First-principles data

Al4Zr2C5 in R-3m
functional: r²SCAN+SOC
calculated band gap: 0.00 eV

TiTaC2 in P4/mmm, (110) slab, thickness t = 11.0 Å
functional: optB88-vdW
calculated band gap: 0.00 eV

PdTa2S3TeSe2, 2D form
functional: PBEsol
calculated band gap: 0.00 eV

CdHfO3 in C2/m, (001) surface, 14.1 Å film
functional: r2SCAN
calculated band gap: 3.08 eV

periclase (magnesia)
functional: HSE06@PBE
calculated band gap: 6.18 eV
measured: band gap 7.8 eV (rock-salt, approximate)

fluorite cerium(IV) oxide
functional: PBE+D3(BJ)
calculated band gap: 1.91 eV
measured: band gap 3.2 eV (approximate value)

MoRu in P-6m2, (11-20) surface, 9.7 Å film
functional: PW91
calculated band gap: 0.00 eV
measured: bulk Mo0.5Ru0.5 (alloy): band gap 0 eV (a metal, no gap)

NaYSe2 in R-3m
functional: HSE06@PBE
calculated band gap: 2.83 eV

ordered Sc0.5Ga0.5N in P3m1, (11-20) slab, thickness t = 10.1 Å
functional: HSE03
calculated band gap: 2.69 eV

boron nitride in P-6m2, 2D form, 2-layer slab
functional: SCAN
calculated band gap: 4.98 eV
measured: BN (P-6m2): optical gap 5.83 eV (film, 1 layer, UV-vis absorption)

rock-salt lead(II) telluride in Fm-3m
functional: WC
calculated band gap: 0.75 eV
measured: band gap 0.31 eV (rock salt, 300 K)

In2AlP2Sb in Imm2, (010) slab, thickness t = 8.5 Å
functional: PBE0@PBE
calculated band gap: 1.86 eV

ordered InSe0.5S0.5 in P3m1
functional: PBE+D4
calculated band gap: 0.52 eV

ordered Ge0.75Si0.25 in P3m1
functional: SCAN
remark: doubtful: so small a gap may close between the k-points
calculated band gap: 0.08 eV

Al2MnCu in P4/mmm, (110) surface, 8.0 Å film
functional: optB88-vdW
calculated band gap: 0.00 eV

β-gallia in C2/m, (100) slab, thickness t = 12.1 Å
functional: revPBE+D3(BJ)
calculated band gap: 2.06 eV
measured: bulk Ga2O3 (β, C2/m): optical gap 4.7 eV (single crystal, (100) face, UV transmission)

MgZnCdO3 in Cm
functional: HSE06
calculated band gap: 2.15 eV

Na3AgC2O6 in P-6m2
functional: HSE03
calculated band gap: 3.13 eV

ordered Ge0.25Si0.75O2 in Immm, (001) slab, thickness t = 9.2 Å
functional: PBE
calculated band gap: 2.08 eV

B2 MgAu in Pm-3m, (110) surface, 20.8 Å film
functional: PBE
calculated band gap: 0.00 eV

Tl3AsSe3 in R3m, (11-20) surface, 9.8 Å film
functional: HSE06@PBE
calculated band gap: 1.60 eV
measured: bulk Tl3AsSe3 (R3m): band gap 1.3 eV

Heusler TiFe2Sn, (110) slab, thickness t = 6.3 Å
functional: WC
remark: doubtful
calculated band gap: 0.00 eV

YInTe2Cl2 in Pc, sheet, 1 layer
functional: PBE+D3(BJ)
calculated band gap: 1.82 eV

PtPdSi2 in P21/m
functional: r2SCAN
calculated band gap: 0.00 eV